First-principles data

Q: What does r2SCANh give for rhombohedral KAl₃(SO₄)₂(OH)₆ (R3̄m)?
A: The theoretical band gap is 7.6 eV.

Q: What does PBE give for scheelite-type lead molybdate?
A: The electronic permittivity is 5.07.

Task: estimate the HSEsol result for α-SnSe (Pnma).
Answer: bulk modulus 35 GPa
Experiment gives it a bulk modulus of 39.8 GPa (GeS-type orthorhombic (Phase I), powder, 300 K, EOS fit to synchrotron XRD P-V data).

Task: estimate the r2SCAN+D3 result for B20 CoSi (P213).
Answer: isotropic shear modulus 139 GPa, isotropic Young's modulus 354 GPa, isotropic Poisson's ratio 0.270, elastic constant C11 440 GPa, elastic constant C12 165 GPa and elastic constant C13 165 GPa
In the lab, it shows a C11 of 345.3 GPa (single crystal, 300 K) and a C12 of 133.2 GPa (single crystal, 6.5 K, sound velocities).